According to HSE06 hybrid DFT, CdSnZn2Te4 (space group I-4) has a V/N of 34.4 Å3/atom.

According to PBEsol+DMFT, orthorhombic intermetallic ScCoZn (space group Imma) ((100) in-plane biaxial strain of -2%) has a highest long-lived on-site d-electron moment in the paramagnetic (PM) phase of 0.198 Bohr magnetons, a largest instantaneous d-shell moment m_inst of 1.409 Bohr magnetons and a quasiparticle mass renormalization of 1.254.

At the r²SCAN+SOC level, orthorhombic titanium chromium arsenide (TiCrAs₂) (space group Pmc2₁) shows a density of states within about 0.2 eV of the Fermi energy of 0.590 states/eV per atom, a largest atomic spin magnetic moment of 2.974 Bohr magnetons and a max. abs. orbital moment on a single atom of 0.010 Bohr magnetons.

According to BEEF-vdW, Si3C2Sn (space group P3m1) (+1.5% biaxial strain in the (0001) plane) has a density of states within about 0.4 eV of the Fermi energy of 0.102 states/eV per atom, an E_strain of 5.614 meV/atom and an average in-plane stress (σ_xx + σ_yy)/2 (tensile > 0) of 3.762 GPa.

According to DFT (PBEsol), orthorhombic calcium zinc oxide (Ca₃ZnO₄) (space group Amm2) (remark: doubtful: two programs disagree under PBEsol) has a formation energy from the elements of -2.49 eV per atom.

According to MACE-MPA-0 (machine-learned potential), tetragonal intermetallic Ta₃Cu₂ (space group I4/mmm) has an isotropic shear modulus μ (Hill approximation) of 56.63 GPa, an isotropic Young's modulus in the Voigt–Reuss–Hill (VRH) scheme of 155.3 GPa, an elastic stiffness constant C11 of 242.3 GPa, an elastic stiffness constant C12 of 188.6 GPa, an elastic stiffness constant C13 of 156.1 GPa and an elastic stiffness constant C33 of 335.2 GPa.

According to r2SCAN meta-GGA, hexagonal dichromium nitride (-1.6% [0001] uniaxial strain) has a unit cell dimension a of 4.792 Å, a c of 4.313 Å, a density of 6.854 g/cm³, a mean nearest-neighbor separation of 1.913 Å, a distance from chromium to the closest atom in its first coordination shell of 1.907 Å and a distance from chromium to the furthest atom in its first coordination sphere of 1.934 Å. When unstrained Cr2N (P-31m) is measured, a = 4.75, c = 4.43 Å and the density is 6.51 g/cm³ (X-ray density).

According to DFT (PBEsol), trigonal lithium chromium telluride (LiCrTe₂) (space group P-3m1) (magnetic configuration: parallel) has a largest atomic spin magnetic moment of 3.017 Bohr magnetons. In the lab, LiCrTe2 (P-3m1) shows an ordered moment of 3.09 μB (for Cr, 1.8 K, neutron powder diffraction).